[HSE06 hybrid DFT] SnS2, neutral S-on-Sn antisite in a sheet, 36-atom cell: electron affinity χ = 4.9 eV
[r2SCAN+D3(BJ)] InGaS2 [P63mc], sheet, 3 layers (remark: doubtful): electron affinity χ = 5.2 eV
[DFT (PBE)] 4H-germanium (0001) surface [#194], 6.7 Å film, hydrogen-capped: electron affinity χ = 4.1 eV
[HSE06 hybrid DFT] monoclinic SnPtS₂Se₂ [#6], two-dimensional (2D) nanosheet, 1 layer (remark: doubtful): electron affinity χ = 4.8 eV
[PBE+D3(BJ)] Mg2ZnSTe2 [P3m1], (11-20) surface, 8.7 Å film: electron affinity χ = 3.6 eV
[DFT (PBE)] orthorhombic tantalum(V) oxide (010) surface [#65], 6.5 Å film: electron affinity χ = 3.7 eV; vs measured: Ta2O5 (phase not stated): electron affinity = 3.3 eV
[PBE+D3(BJ)] trigonal Ga₂SeS [#164], two-dimensional (2D) nanosheet, 1 layer (remark: doubtful): electron affinity χ = 4.0 eV
[DFT (PBE)] trigonal RbTlSnF₆ (112̄0) surface [#156], 9.3 Å film: electron affinity χ = 3.0 eV
[DFT-LDA] trigonal Si₂CGe (112̄0) surface [#156], 6.8 Å film: electron affinity χ = 4.6 eV
[HSE06 hybrid DFT] zinc-blende ZnSe [F-43m], (110) surface, 12.2 Å film: electron affinity χ = 3.7 eV; vs measured: electron affinity = 4.12 eV ((110) face, photoemission ionisation energy minus band gap)
[DFT (PBE)] tetragonal YAgTe₂ (100) surface [#113], 17.3 Å film: electron affinity χ = 4.5 eV
[DFT (PBE)] trigonal In₂AlAsSb₂ (112̄0) surface [#156], 6.7 Å film: electron affinity χ = 4.5 eV